Simulation summary

When orthorhombic zinc silicon nitride is calculated with B3LYP, the average volume per atom is 10.5 Å^3/atom.

We ran vdW-DF-cx on As2 Li1 Sn2 (R-3m, #166) and found that its average volume per atom is 23.1 Å^3/atom.

When Tl6SI4 (P4/mnc) is calculated with HSE06+D3, the average volume per atom is 35.1 Å^3/atom. When Tl6SI4 (P4/mnc) is measured, the volume is 36.69 Å³/atom (293 K, diffraction).

When Ge3 Ni1 Y1 (Cmmm, #65) is calculated with r2SCAN0, the average volume per atom is 17.5 Å^3/atom.

We ran LDA on spinel CuRh2S4 and found that its average volume per atom is 16.0 Å^3/atom. Experimentally, it has a volume of 16.76 Å³/atom (diffraction).

We ran PBE0 on n = 2 Ruddlesden–Popper Sr3Ti2O7 and found that its average volume per atom is 12.8 Å^3/atom. In the lab, it shows a volume of 12.92 Å³/atom (diffraction).

When Cr2N (chromium heminitride) (P-31m, #162) is calculated with revPBE, the average volume per atom is 10.0 Å^3/atom. In experiments on it, the volume is 9.97 Å³/atom (diffraction).

We ran PBEsol on Br6 Te1 Tl2 (P4/mnc, #128) and found that its average volume per atom is 32.0 Å^3/atom. Measurements on Br6 Te1 Tl2 (P4/mnc) find a volume of 33.10 Å³/atom (diffraction).

When stibiocolumbite (NbSbO4) is calculated with HSE06+D3, the average volume per atom is 13.1 Å^3/atom. Experiment gives it a volume of 13.47 Å³/atom (diffraction).

When B3 Ni4 (Pnma, #62) is calculated with MACE-MPA-0 (a learned potential that was trained on PBE), at its own relaxed structure and not DFT's, the average volume per atom is 8.3 Å^3/atom. As measured, B3 Ni4 (Pnma) has a volume of 8.36 Å³/atom (diffraction).

When cubic disodium molybdate is calculated with r2SCAN+rVV10, the average volume per atom is 13.1 Å^3/atom. Experimentally, it has a volume of 13.50 Å³/atom (298 K, diffraction).

We ran vdW-DF2 on Ta5Ge3 (I4/mcm) and found that its average volume per atom is 17.8 Å^3/atom.